## Hf3Co (space group Cmcm)
BLYP results
calculated band gap: 0.0 eV

## Cs2AgBiCl6 (space group P4/mmm), P4/mmm ordering, 33% unlike pairs
GGA-PBEsol results
energy relative to the Fm-3m order: 56.77 meV/atom

## Cd2GaBiO6 (space group R3)
vdW-DF2 results
formation energy: -1.3 eV per atom

## HfRh4In2Si (space group P4/mmm)
GGA-PBEsol results
density of states within about 0.2 eV of the Fermi level: 0.476 states/eV per atom
shear modulus (Hill average): 56.28 GPa
Young's modulus (Hill average): 154.3 GPa
elastic constant C11: 242.5 GPa
elastic constant C12: 178.3 GPa
elastic constant C13: 171.2 GPa

## CrBO4 (space group I-4)
r²SCAN results
volume: 12 Å³ per atom

## Ba2Sc2O5 (space group Pbam), at 4 gigapascals
GGA-PBEsol results
median energy of the optical transitions: 8.062 eV

## NaInGeS4 (space group I-4)
WC results
volume: 26 Å³ per atom

## monoclinic Nb6C5
SG4 results
volume: 12 Å³ per atom
expt.: volume 12.00 Å³/atom (diffraction)

## Fe2Se3O12 (space group P21/c)
r²SCAN results
remark: not the ground state
magnetic moment: 0.6 μB per atom

## La6SiC2I6 (space group C2/m), at the lattice parameters of Y6SiC2I6
vdW-DF-C09 results
density of states within about 0.4 eV of the Fermi level: 0.553 states/eV per atom

## HfZrCu2Ga2 (space group P-6m2), ε_[0001] = -0.5%, uniaxial
r²SCAN results
volume: 16 Å³ per atom

## ordered Cd0.25Hg0.75S (space group R3m), ε_[11-20] = -1.2%, uniaxial
r²SCAN results
lattice constant a: 4.199 Å
lattice constant c: 41.10 Å
density: 6.749 g/cm³
mean distance to the nearest neighbour: 2.559 Å
shortest distance from S to its first shell of neighbours: 2.549 Å
longest distance from S to its first shell of neighbours: 2.571 Å

## MgGaBSe2STe (space group P1)
HSE06 results
density: 4.187 g/cm³
mean distance to the nearest neighbour: 2.145 Å
lattice constant a: 5.789 Å
lattice constant b: 6.044 Å
lattice constant c: 6.229 Å
mean distance from the B site to its 4 nearest neighbours: 2.081 Å

## RbAsBr4 (space group C2)
r²SCAN results
electron effective mass: 0.81 electron masses

## Au4In3Sb3 (space group P3m1), ε_biax = -2% in the (0001) plane
GGA-PBEsol results
volume: 23 Å³ per atom

## La2SbSe (space group Fd-3m)
HSE06 results
remark: doubtful: it includes the strain energy of another functional's geometry
formation energy: -1.9 eV per atom